Computed values

When the (001) surface of stishovite (SiO2) (space group P42/mnm) (6.7 Å film) is calculated with HSE06@PBE, the calculated energy band gap is 4.26 eV. Experiment gives bulk SiO2 (P42/mnm) an optical gap of 8.75 eV (single crystal, 290 K, optical absorption threshold). We ran GGA-PBEsol on wurtzite cadmium(II) sulfide and found that its calculated energy band gap is 1.08 eV. Experimentally, it has a band gap of 2.4 eV (greenockite).